{"formula": "hexagonal In1 N1 Zr2", "sg": "P6₃/mmc, No. 194", "case": "biaxially strained by +0.8% in the (0001) plane", "xc": "SevenNet-0 (machine-learned potential)", "volume [A^3/atom]": 17.8}
{"formula": "rock-salt YAs", "sg": "Fm3̄m, No. 225", "xc": "r2SCAN", "volume [A^3/atom]": 24.7, "experiment": "volume 24.21 Å³/atom (diffraction)"}
{"formula": "orthorhombic CH₂ClI", "sg": "Pna2₁, No. 33", "xc": "HSE06+D3(BJ)", "volume [A^3/atom]": 19.5, "experiment": "volume 20.71 Å³/atom (180 K, diffraction)"}
{"formula": "orthorhombic C1 Cr1 N1 Ti3", "sg": "Amm2, No. 38", "case": "120° magnetic spiral", "xc": "PBEsol", "volume [A^3/atom]": 11.6}
{"formula": "trigonal Ge2 Ni1 Pd1 Pt2", "sg": "P3m1, No. 156", "case": "at 1.5 gigapascals", "xc": "r2SCAN", "volume [A^3/atom]": 14.9}
{"formula": "UCo2Ni2In", "sg": "Imm2", "xc": "PBEsol", "volume [A^3/atom]": 13.6}
{"formula": "tetragonal Be1 Ca1 O2", "sg": "I4̄2d, No. 122", "case": "biaxially strained by +1.5% in the (001) plane", "xc": "revTPSS", "volume [A^3/atom]": 10.4}
{"formula": "orthorhombic Bi1 Li9 Sb2", "sg": "Immm, No. 71", "case": "biaxially strained by +0.75% in the (001) plane", "xc": "SevenNet-l3i5 (machine-learned potential)", "volume [A^3/atom]": 18.2}